CsCl-type FeAl by DFT (PBE) => E_f -0.3 eV per atom [experimental value: formation enthalpy = -50 kJ/mol, or -0.26 eV/atom (thermochemical measurement)]
ordered Hf₀.₅Zr₀.₅Si (P2₁/c, no. 14) by revPBE (remark: doubtful: it includes the strain energy of another functional's geometry) => E_f -0.8 eV per atom
In₂MnFeO₆ (P6̄m2, no. 187) by DFT (PBE) (remark: not the ground state) => E_f -1.5 eV per atom
ordered W₀.₅Mo₀.₅Se₂ (Pmmn, no. 59), 2D form, 1 ML by PET-MAD-S 1.6+D3(BJ) (machine-learned potential) => E_f -0.6 eV per atom
Cs₂PdPt₂S₄ (C2/m, no. 12) by optB88-vdW => E_f -0.9 eV per atom
ordered Ga₀.₂Al₀.₈Sb (R3m, no. 160) by DFT (LDA) (remark: doubtful: it includes the strain energy of another functional's geometry) => E_f -0.1 eV per atom
CrVO4-type InVO₄ by DFT (PBE) => E_f -2.1 eV per atom
ordered ZrSn₀.₅Ge₀.₅O₄ (P2/m, no. 10) by SevenNet-l3i5 (machine-learned potential) => E_f -2.4 eV per atom